Compound & Symmetry & System & Theory & Remark & Result & experimental value \\
\hline
C2Mn5ScSn2 & #139 & +1.5% (110) biaxial strain & DFT-PBE & - & computed E_gap 0.00 eV & - \\
Al2Ga3InN6 & #8 & +1% (001) biaxial strain & DFT-r2SCAN & - & mean atomic volume 11.9 A^3/atom & - \\
N2ScTi & #123 & - & DFT-PBEsol & - & softest optical mode frequency at q = 0 (negative if unstable) 281.4 1/cm & - \\
ordered Mg0.75Zn0.25S & #8 & - & DFT-PBE & - & mean atomic volume 22.3 A^3/atom & - \\
Ba4FeNiO8 & Pc & +0.75% biaxial strain in the (001) plane & HSEsol & - & magnetic moment 0.43 μ_B/atom & - \\
MnNiBr4 & P4/nbm & - & DFT-PBEsol & - & mean atomic volume 22.9 A^3/atom & - \\
O4VW & #65 & - & MACE-MPA-0 (machine-learned potential) & not the ground state; doubtful: it relaxed to a cell whose proportions differ from the given one's by over 8% & modulus of rigidity (Hill average) 75.18 GPa; modulus of elasticity (Hill average) 198.8 GPa; Poisson's ratio (Voigt–Reuss–Hill average) 0.322; isotropic aggregate V_P 6.324 km s⁻¹; polycrystalline shear wave velocity 3.240 km s⁻¹; Debye temperature from elastic wave velocities 478.1 K & - \\
RuFe & R-3m & - & DFT-PBEsol & not the ground state; doubtful: it includes the strain energy of another functional's geometry & ΔE relative to Cmmm -131.0 meV per atom & - \\
BGa3N8Sc4 & #6 & - & PET-OMat-S (machine-learned potential) & - & mean atomic volume 12.4 A^3/atom & - \\
AlO3Sc & #155 & +1.2% [0001] uniaxial strain & optB88-vdW & - & effective mass of electrons 1.82 m0 & - \\
Na4O8SSe & #22 & -2.4% [100] uniaxial strain & DFT-PBEsol & doubtful & harmonic mean of the directional hole effective masses 4.723 m0 & - \\
Ni2CuSn & Fm-3m & -1.2% uniaxial strain along [111] & DFT-PBE & - & mean atomic volume 13.4 A^3/atom & unstrained Ni2CuSn (Fm-3m): volume 13.05 Å³/atom (diffraction) \\
Li8O6Pt & #148 & at 5 gigapascals & PET-OMat-S (machine-learned potential) & - & mean atomic volume 8.3 A^3/atom & - \\
HfN2W & #174 & - & LAK & - & mean atomic volume 11.8 A^3/atom & - \\
AlN2Y & #123 & - & PET-OMat-S (machine-learned potential) & - & modulus of rigidity (Hill average) 134.8 GPa; modulus of elasticity (Hill average) 322.1 GPa; elastic stiffness constant C11 366.7 GPa; elastic stiffness constant C12 58.50 GPa; elastic stiffness constant C13 97.40 GPa; elastic stiffness constant C33 341.3 GPa & - \\
ordered In0.25Ga0.75S & #156 & keeping the InGa3Se4 lattice & HSE06@PBE & - & computed E_gap 1.32 eV & - \\
AlHfLaO6Pb & #216 & - & DFT-PBE & - & mean atomic volume 12.6 A^3/atom & - \\
ordered In0.5Al0.5Sb & #160 & -2% [0001] uniaxial strain & DFT-PBE & - & mean atomic volume 32.8 A^3/atom & - \\
Ag2GeS3 & #9 & - & SevenNet-0 (machine-learned potential) & - & modulus of rigidity (Hill average) 9.51 GPa; modulus of elasticity (Hill average) 26.60 GPa; Poisson's ratio (Voigt–Reuss–Hill average) 0.398; isotropic aggregate V_P 3.478 km s⁻¹; polycrystalline shear wave velocity 1.432 km s⁻¹; Debye temperature from elastic wave velocities 169.8 K & - \\
Hf2N3Nb & #164 & - & SevenNet-0 (machine-learned potential) & - & mean atomic volume 11.6 A^3/atom & - \\
CdCuO2 & #99 & keeping the CdSnO2 lattice & PBE+D3(BJ) & - & mean magnitude of the group velocity on the Fermi surface 5.192 10⁵ m/s & - \\
NaNbO6W & #146 & - & SevenNet-0 (machine-learned potential) & - & elastic stiffness constant C11 140.1 GPa; elastic stiffness constant C12 64.03 GPa; elastic stiffness constant C13 54.08 GPa; elastic stiffness constant C33 170.6 GPa; elastic stiffness constant C44 -6.50 GPa & - \\
K2MgO2 & Immm & - & DFT-PBE & - & E_form -1.62 eV per atom & - \\
Fe2MnNi3 & #123 & - & MEAM (force field) & - & mean atomic volume 11.6 A^3/atom & - \\